Computed values

We ran r²SCAN on Al2B6N5P3 in No. 156 (uniaxial strain ε = +1% along [1-100]) and found that its average volume per atom is 9.4 A^3/atom.
We ran TM on Ba2SrFe3O9 in No. 164 and found that its electronic density of states near the Fermi level (within about 0.4 eV) is 0.247 states/eV per atom, its electron spin polarization in an energy window around EF is -24.43 % and its highest spin moment of any atom is 3.003 μB.
When H4MnO2Cl2 in No. 12 (uniaxial strain ε = +3% along [001]) is calculated with r²SCAN (remark: not the ground state; doubtful), the mh* (harmonic average over directions) is 1.990 m_e.
We ran HSE06+BSE on phosphorus in No. 166 (uniaxial strain ε = -1.2% along [0001]) and found that its EB of the lowest-lying direct exciton is 0.736 eV, its optical gap (lowest bright exciton) is 3.555 eV and its BSE refractive index at 589 nm is 2.370. Experimentally, P (Cmce) has an exciton binding of 0.0097 eV (at 12 K, by infrared magneto-reflection, on a single crystal). Experimentally, unstrained P (yellow, I-43m) has a refractive index of 2.1442 (at 589 nm, 298 K).